Simulation summary

MgZn$_{2}$O$_{3}$ (P$\bar{4}$m2, #115) by BEEF-vdW → computed minimum direct band gap 1.362 eV [measured: MgZn2O3 (alloy, P63mc): band gap = 3.99 eV (film, optical transmission)]
Sr$_{3}$Al$_{2}$As$_{3}$P (C2, #5), +1.2% uniaxial strain along [100] by r2SCANh → computed minimum direct band gap 2.006 eV
CuHg2GaS4 (I-42m) by hybrid DFT (HSE06) → computed minimum direct band gap 1.111 eV, hole effective mass m$_{h}$* harmonically averaged over directions 0.322 m_0
SrPb$_{5}$Te$_{6}$ (C2/m, #12), at 1.5 GPa by SCAN+rVV10 → computed minimum direct band gap 1.164 eV
Sr4O3F2 (C2/m) by hybrid DFT (HSE06) → computed minimum direct band gap 4.798 eV
RbI$_{2}$ (C2/m, #12) by DFT (PBEsol) → computed minimum direct band gap 1.702 eV
ScLu$_{2}$AlO$_{6}$ (C2/m, #12) by DD-r2SCANH → computed minimum direct band gap 6.420 eV
CaSc2SnO6 (R3) by r2SCAN0+SOC → computed minimum direct band gap 6.505 eV